First-principles data

At the DFT (PBEsol) level, K₂SrC₂O₆ [R3̄m, no. 166] (on the lattice of K2CaC2O6) shows an avg. NN distance rNN of 1.663 Å and an average distance from the Sr site to its 6 nearest neighbors of 2.393 Å.
According to r2SCAN+rVV10, 1T-FeCl2 [P-3m1] has a magnetic moment of 0.00 Bohr magnetons per atom. In experiments on FeCl2 (R-3m), the saturation moment per atom is 1.467 μB (single crystal, in a saturating field, 4.2 K, saturation magnetisation above the metamagnetic transition).
At the PBE0 level, In₅P₂As₃ [Imm2, no. 44] shows a calculated direct band gap of 1.254 eV. In the lab, In5P2As3 (alloy, F-43m) shows a band gap of 0.79 eV (film, 77 K, photoluminescence).
According to AM05, Mn2PdZn [P4/mmm] (-1.2% biaxial strain in the (001) plane) (remark: not the ground state) has a magnetic moment of 1.93 Bohr magnetons per atom.
At the PBE+D3(BJ) level, LiAl [P4/mmm] shows a calculated band gap of 0.00 eV. As measured, LiAl (NaTl type, Fd-3m) has a band gap of 0 eV (metallic, no gap).
According to PET-OMAD-S (machine-learned potential), KSrCl₃ [P4/mbm, no. 127] has a compression modulus of 23 GPa.
According to optB88-vdW, WC-type TaN has a softest optical mode frequency at q = 0 (negative if unstable) of 513.0 cm-1.
According to DFT (PBE), Ba₂ZrSnO₆ [P4/mmm, no. 123] has a softest optical mode frequency at q = 0 (negative if unstable) of 78.19 cm-1, a mean clamped-ion dielectric constant of 4.681, a static refractive index n(0) averaged over directions of 2.164 and a ne − no of -0.009.
According to DFT-LDA, Ag₂BiPO₆ [R3, no. 146] has a volume per atom of 12.1 Å³/atom.
At the DFT (r2SCAN) level, SnGeSi₄ [P1̄, no. 2] shows a calculated direct band gap of 1.099 eV.
According to rev-vdW-DF2, W3TaS2Se6 [P3m1] has a volume per atom of 20.5 Å³/atom.
At the HSE06@PBE level, GaB2N3 [Imm2] (+0.8% biaxial strain in the (001) plane) shows a calculated band gap of 4.29 eV.
At the DFT (PBEsol) level, HfNiGe2Si2 [C2] (at 5 GPa) shows a volume per atom of 14.6 Å³/atom.
At the DFT (PBE) level, Ni [Fm-3m] shows a volume per atom of 10.9 Å³/atom. In the lab, it shows a volume of 10.94 Å³/atom (diffraction).
At the PET-MAD-S 1.6 (machine-learned potential) level, ZrGe₂SiO₈ [Cmm2, no. 35] shows a volume per atom of 9.8 Å³/atom.
At the PET-MAD-S 1.6+D3(BJ) (machine-learned potential) level, MgCdZn₂Te₄ [Pm, no. 6] shows a volume per atom of 30.7 Å³/atom.